DFT results

At the PBE level, Cu2Al3 in P-3m1, trigonal (under biaxial strain of -0.8% in the (0001) plane) shows a lattice constant a of 4.109 angstrom, a length of lattice vector c of 5.061 angstrom, a mass density of 4.668 g/cc, an average nearest-neighbor distance ⟨dNN⟩ of 2.478 angstrom, a minimum first-shell distance around Cu of 2.471 angstrom and a d_max from Cu to its first coordination shell of 2.877 angstrom. As measured, unstrained Cu2Al3 (P-3m1) has a = 4.106, c = 5.094 Å (powder).
At the PBE level, V3Mn in Cmmm shows a lattice constant a of 2.926 angstrom, a cell parameter along the b axis of 4.242 angstrom, a length of lattice vector c of 8.142 angstrom, a mass density of 6.828 g/cc, an average nearest-neighbor distance ⟨dNN⟩ of 2.461 angstrom and a minimum first-shell distance around Mn of 2.423 angstrom.
At the PBEsol level, MgBi2TiO6 in R-3, rhombohedral shows a lattice constant a of 5.634 angstrom, a length of lattice vector c of 13.32 angstrom, a mass density of 7.976 g/cc, an average nearest-neighbor distance ⟨dNN⟩ of 2.055 angstrom, a minimum first-shell distance around Bi of 2.372 angstrom and a d_max from Bi to its first coordination shell of 2.433 angstrom.
At the r2SCAN level, CsW3Cl9 in P-3, trigonal (under biaxial strain of +0.8% in the (0001) plane) shows a lattice constant a of 9.730 angstrom, a length of lattice vector c of 8.538 angstrom, a mass density of 4.761 g/cc, an average nearest-neighbor distance ⟨dNN⟩ of 2.513 angstrom, a minimum first-shell distance around Cs of 3.497 angstrom and a d_max from Cs to its first coordination shell of 3.501 angstrom.
According to r2SCAN, HfZrN in Pm (+1.5% biaxial strain in the (001) plane) has a lattice constant a of 5.555 angstrom, a cell parameter along the b axis of 3.310 angstrom, a length of lattice vector c of 10.41 angstrom, a mass density of 9.850 g/cc, an average nearest-neighbor distance ⟨dNN⟩ of 2.255 angstrom and a minimum first-shell distance around Hf of 2.236 angstrom.
At the r2SCAN level, Sr2HfGeO6 in Fm-3m, cubic shows a lattice constant a of 7.898 angstrom, a mass density of 7.042 g/cc and an average nearest-neighbor distance ⟨dNN⟩ of 2.090 angstrom.
At the PBEsol level, stannite Cu2ZnSnSe4 (under biaxial strain of +1.6% in the (001) plane) shows a lattice constant a of 5.756 angstrom, a length of lattice vector c of 11.09 angstrom, a mass density of 5.666 g/cc, an average nearest-neighbor distance ⟨dNN⟩ of 2.431 angstrom, a minimum first-shell distance around Se of 2.396 angstrom and a d_max from Se to its first coordination shell of 2.600 angstrom. As measured, unstrained Cu2ZnSnSe4 (stannite, I-42m) has a = 5.684, c = 11.353 Å (XRD) and a density of 5.67 g/cm³ (298 K).
According to PBE, Cs2Ni2Cl3I3 in Cm, monoclinic (moments aligned ferromagnetically) has a lattice constant a of 13.66 angstrom, a cell parameter along the b axis of 8.023 angstrom, a length of lattice vector c of 6.412 angstrom, a mass density of 4.126 g/cc, an average nearest-neighbor distance ⟨dNN⟩ of 2.775 angstrom and a ∠(a, c) of the conventional cell of 94.57 degrees.